trigonal C2 K2 Pd1 (P3̄m1)
functional: PET-MAD-S 1.6 (machine-learned potential)
remark: without LO-TO splitting
highest Γ-point phonon frequency: 1820 cm^-1
lab value: highest zone-centre phonon = 1850 cm⁻¹ (powder, Raman)

rhombohedral Ga1 In1 N2 (R3̄m), at 8 GPa
functional: PBEsol
remark: without LO-TO splitting
highest Γ-point phonon frequency: 595 cm^-1